PBE+D2 predicts that a 2D slab of orthorhombic SnGePCl in Pmn21 (1-layer slab) has a calculated smallest direct gap of 1.382 eV. HSE06@PBE predicts that the (11-20) surface of Cs2PdC2 in P-3m1 (8.6 Å film) has a calculated smallest direct gap of 2.268 eV. PBE+rVV10L gives rhombohedral TiBi2MgO6 in R-3 a calculated smallest direct gap of 2.461 eV. PBE0@PBE predicts that a (010)-oriented surface of beta-gallium sesquiselenide in Cc (17.5 Å slab) has a calculated smallest direct gap of 2.882 eV. When bulk Ga2Se3 (β, Cc) is measured, the band gap is 1.98 eV (300 K, electrical). RPBE gives a 2D slab of rhombohedral moly disulfide (2-layer-thick film) a calculated smallest direct gap of 1.702 eV. DFT-r2SCAN gives MgZnO2 in P3m1 a calculated smallest direct gap of 2.313 eV. In experiments on MgZnO2 (alloy, P63mc), the band gap is 4.5 eV (film). DFT-PBEsol predicts that a (010)-oriented surface of monoclinic LiAuTe4 in P2/c (8.8 Å slab) has a calculated smallest direct gap of 0.841 eV. HSE06@PBE predicts that a (100)-oriented surface of tetragonal Ga3P2As in I-4m2 (3.9 Å slab) has a calculated smallest direct gap of 2.491 eV. DFT-PBEsol gives a (11-20)-oriented surface of rhombohedral GaBNSb in R3m (3.5 Å slab) a calculated smallest direct gap of 1.549 eV. HSE06@PBE predicts that a sheet of InSe in R3m (2 layers) has a calculated smallest direct gap of 1.739 eV. Experiment gives bulk InSe (rhombohedral, R3m) a smallest direct gap of 1.35 eV. DFT-PBE predicts that CaAl2Si2-type Cd2BaAs2 has a calculated smallest direct gap of 0.163 eV. Experiment gives it a band gap of 0.73 eV (powder, photoluminescence). HSE06@PBE gives a 2D slab of orthorhombic PAsO4 in Pnma (1-layer slab) a calculated smallest direct gap of 6.375 eV. HSE06@PBE predicts that hexagonal ordered Si0.5Sn0.5 in P-6m2 has a calculated smallest direct gap of 0.612 eV. DFT-PBEsol gives the (100) surface of NaAs in P212121 (5.9 Å film) a calculated smallest direct gap of 0.590 eV. DFT-PBEsol gives a (001)-oriented surface of orthorhombic BeInN in Cmce (5.0 Å slab) a calculated smallest direct gap of 1.071 eV. PBE0@PBE gives a (010)-oriented surface of orthorhombic ditantalum pentoxide in Pmmn (13.0 Å slab) (remark: doubtful: the cell's symmetry or starting geometry may have kept it from a lower structure) a calculated smallest direct gap of 4.466 eV. When bulk Ta2O5 (Amm2) is measured, the band gap is 4.0 eV (powder, diffuse reflectance). HSE06@PBE gives chalcopyrite silver selenogallate a calculated smallest direct gap of 1.095 eV. Measurements on AgGaSe2 (I-42d) find a band gap of 1.8 eV. DFT-PBE predicts that monoclinic scandium orthotantalate in C2/c has a calculated smallest direct gap of 3.916 eV. HSE06@PBE gives a (110)-oriented surface of zinc blende magnesium selenide in F-43m (8.4 Å slab) a calculated smallest direct gap of 3.740 eV. Measurements on bulk MgSe (zincblende, F-43m) find a band gap of 4.0 eV. r2SCAN+D4 gives tetragonal ordered Cd0.8Hg0.2Te in I-4 a calculated smallest direct gap of 0.907 eV. As measured, Cd0.8Hg0.2Te (alloy, F-43m) has a band gap of 1.05 eV (300 K, optical transmission). PBE0 gives a (11-20)-oriented surface of rhombohedral potassium yttrium tetrafluoride in R-3m (8.1 Å slab) a calculated smallest direct gap of 8.985 eV. PBE0@PBE gives α-quartz germanium(IV) oxide in P3121 a calculated smallest direct gap of 6.133 eV. As measured, it has a band gap of 6.6 eV (hexagonal, quartz type). DFT-PBEsol predicts that a (11-20)-oriented surface of trigonal ordered Sn0.25Si0.75C in P3m1 (6.4 Å slab) has a calculated smallest direct gap of 0.919 eV. rSCAN predicts that a 2D slab of monoclinic Sn2Ge6S3Se5 in Pm (2-layer-thick film) has a calculated smallest direct gap of 1.112 eV.